Computed values

PBE+U gives sodium bismuth titanate (#99) an atomic volume of 13.5 A^3/atom.

optB88-vdW predicts that CuPt-ordered In0.5Ga0.5As (#160) has an atomic volume of 27.2 A^3/atom.

PBEsol gives Y2Sc2InN5 (R3m) an atomic volume of 12.7 A^3/atom.

vdW-DF-cx gives Mg2PbP2 (#115) an atomic volume of 21.8 A^3/atom.

PBE gives Er12Fe2In3 (#139) an atomic volume of 26.5 A^3/atom.

Stillinger-Weber (force field) gives ordered CdS0.5Se0.5 (#24) (under biaxial strain of +1% in the (001) plane) an atomic volume of 26.5 A^3/atom.

r2SCAN predicts that NbRuMo (#156) has an atomic volume of 15.7 A^3/atom.

EAM (force field) gives hcp ruthenium (#194) (under 2 GPa) an atomic volume of 13.5 A^3/atom. Experiment gives Ru (P63/mmc) at ambient pressure a volume of 13.57 Å³/atom (diffraction).

PBEsol predicts that WIrO6 (P4/mmm) (-1.2% uniaxial strain along [001]) has an atomic volume of 13.3 A^3/atom.

LDA predicts that ZrSnS4 (#164) has an atomic volume of 21.3 A^3/atom.

MACE-MPA-0 (machine-learned potential) gives BaZrAl8 (#12) (uniaxial strain ε = +1.2% along [010]) an atomic volume of 20.9 A^3/atom.

optB88-vdW predicts that L12 MnNi3 (Pm-3m) has an atomic volume of 11.1 A^3/atom. In the lab, it shows a volume of 11.60 Å³/atom (diffraction).

CHGNet 0.3.0 (machine-learned potential) gives TaTiV2O8 (#8) an atomic volume of 12.8 A^3/atom.

r2SCAN gives Ga2AlAsSb2 (P3m1) an atomic volume of 26.8 A^3/atom.

rev-vdW-DF2 predicts that ordered WSe0.5Te1.5 (#12) has an atomic volume of 24.4 A^3/atom.

PBE+U gives EuGaSn (Cmcm) an atomic volume of 28.1 A^3/atom. In experiments on EuGaSn (P63/mmc), the volume is 26.69 Å³/atom (292 K, diffraction).

SevenNet-0 (machine-learned potential) gives ordered In0.5Ga0.5N (#186) (under 8 GPa) an atomic volume of 12.4 A^3/atom.

PBEsol predicts that ruthenium monosilicide (#216) has an atomic volume of 18.2 A^3/atom.

PBE gives zinc blende beryllium telluride an atomic volume of 22.7 A^3/atom.

PBE gives hexagonal close-packed osmium an atomic volume of 14.3 A^3/atom. When it is measured, the volume is 13.99 Å³/atom (diffraction).

PET-OMat-S (machine-learned potential) gives MnP-type palladium monosilicide (under biaxial strain of +4.5% in the (010) plane) an atomic volume of 15.2 A^3/atom. In the lab, unstrained PdSi (Pnma) shows a volume of 14.51 Å³/atom (diffraction).

r2SCAN predicts that ordered PbSi0.5Ge1.5 (#156) has an atomic volume of 28.3 A^3/atom.

SevenNet-l3i5 (machine-learned potential) predicts that LaYAl2O6 (#123) (uniaxial strain ε = -0.8% along [001]) has an atomic volume of 10.6 A^3/atom.

revPBE+D3(BJ) gives Ni3Sn-type Mg0.75Cd0.25 an atomic volume of 20.1 A^3/atom.